- MoCo5Si4 [P4/mmm, tetragonal]: MS-B86bl (remark: doubtful) volume 11.0 Å³/atom
- ordered Si1.5Ge0.5C3 [Cm, monoclinic], uniaxial strain ε = -2.4% along [100]: SevenNet-0 (machine-learned potential) volume 9.5 Å³/atom
- SiI3F [Pnma], at 4.5 GPa: r2SCAN+rVV10 volume 29.0 Å³/atom
- Zn2InAs2 [I4/mmm, tetragonal]: HSEsol+SOC volume 20.7 Å³/atom
- Ba2ZnAsBi [P21/m]: hybrid DFT (HSE06) volume 36.5 Å³/atom
- HgAl2Po4 [I-4], +1% biaxial strain in the (001) plane: hybrid DFT (HSE06) volume 35.9 Å³/atom
- Hf6CrSn2 [P-62m, hexagonal]: MACE-MPA-0 (machine-learned potential) volume 20.9 Å³/atom
- SnGe7Se4Te4 [Pm, monoclinic]: r2SCAN+rVV10 volume 26.5 Å³/atom
- Nb3Mo13 [Amm2, orthorhombic]: DFT (r2SCAN) volume 16.0 Å³/atom
- La4Pd3Rh [P-1, triclinic], (001) biaxial strain, ε = -2%: MACE-MPA-0 (machine-learned potential) volume 25.2 Å³/atom
- PdS6Br2 [P-1, triclinic], uniaxial strain ε = +0.5% along [001]: r2SCAN+rVV10 volume 23.6 Å³/atom
- Ta2MnPd9 [P4/mmm, tetragonal]: DFT (PBEsol) volume 14.8 Å³/atom
- TaPt4S6Se4 [P3m1, trigonal]: r2SCAN+rVV10 volume 20.3 Å³/atom
- VPt4Si5 [P3m1, trigonal]: PET-OMat-S (machine-learned potential) volume 16.4 Å³/atom
- YBrClI [P-1, triclinic]: DFT (PBEsol) volume 30.4 Å³/atom
- A15 V3Pt: MEAM (force field) volume 14.0 Å³/atom [experiment: volume = 13.89 Å³/atom (diffraction)]
- Ta3Zr3VBi2 [P-62m, hexagonal]: DFT (r2SCAN) volume 20.8 Å³/atom
- Cd5SSeTe3 [R3m]: DFT (r2SCAN) volume 31.9 Å³/atom
- TaTiCo6 [Pmm2, orthorhombic], (001) biaxial strain, ε = +1%: DFT (r2SCAN) (remark: doubtful) volume 12.2 Å³/atom
- C11H8BrN3O [P-1, triclinic], P = 3 GPa: rVV10 volume 9.2 Å³/atom [experiment: C11H8BrN3O (P-1) at ambient pressure: volume = 10.93 Å³/atom (173 K, diffraction)]
- ordered Hf0.625Zr0.375N [P2/m, monoclinic]: DFT (PBEsol) volume 11.5 Å³/atom
- Lu6TaO12 [R-3, rhombohedral]: PET-OMat-S (machine-learned potential) volume 12.8 Å³/atom
- La2CoCuSi4 [Amm2, orthorhombic]: DFT (r2SCAN) volume 18.3 Å³/atom
- Ba2CaNAs [P4/mmm]: MS2 volume 28.1 Å³/atom